Calculated properties

| Crystal | Space group | System | measured | Functional | Remark | Result |
|---|---|---|---|---|---|---|
| BaGaP2O8 | C2/m | neutral Ga interstitial, 36-atom cell, from the pure elements | - | vdW-DF2 | doubtful: it includes the strain energy of another functional's geometry | ΔE_f -4.1 eV |
| NiPd2 | - | (001) surface slab, about 12 Å thick ({110} on the underlying cubic axes), with Pt for the outermost Pd | - | PBEsol+DMFT | - | maximum dynamically screened moment of a d shell in the paramagnetic state 0.678 μB; largest instantaneous d-shell moment m_inst 1.075 μB; mass enhancement factor 1.728 |
| CdSiPAs | I212121 | - | - | vdW-DF-C09 | - | volume 23 Å³ per atom |
| Mo3Ta4 | I4/mmm | neutral Ta-site vacancy (8-fold site), 35-atom cell, Mo-rich | - | r2SCAN | - | ΔE_f 4.6 eV |
| Ni2Ga2Al | P-3m1 | - | - | LDA | doubtful: it includes the strain energy of another functional's geometry | E_f -0.5 eV atom⁻¹ |
| Rh3W | P63/mmc | - | - | PBEsol+DMFT | - | maximum dynamically screened moment of a d shell in the paramagnetic state 0.077 μB; largest instantaneous d-shell moment m_inst 1.278 μB |
| Co6WTaTi8 | I4/mmm | - | - | HSE06 | - | N(E) within ~0.4 eV of E_F 0.700 states/eV per atom; mixing energy relative to Ti4WCo3 and Ti4TaCo3 in the P4/mmm structure 13.60 meV atom⁻¹ |
| TlPbRbBr6(11-20) surface | P312 | 11.3 Å film | - | PBEsol+D3(BJ) | - | theoretical direct band gap 1.585 eV |
| PdAu | Pmma | neutral Pd-on-Au antisite, 32-atom cell, Au-rich | - | PET-OMAD-S (machine-learned potential) | - | ΔE_f 0.4 eV |
| orthorhombic MgSiN2 | - | - | band gap 5.6 eV (wurtzite-type superstructure, orthorhombic, powder, X-ray absorption and emission spectroscopy) | HISS | - | theoretical max. energy gap near E_F 6.518 eV; theoretical HOMO-LUMO gap 6.518 eV |
| Ti3HfAs2P2 | P3m1 | C on the P site (next to 6 Ti), 1 in 8 | - | r2SCAN+SOC | - | substitutional energy 1.4 eV |
| WYN3(001) surface | Cmcm | 9.0 Å film | - | r2SCAN | - | electron affinity χ 4.8 eV |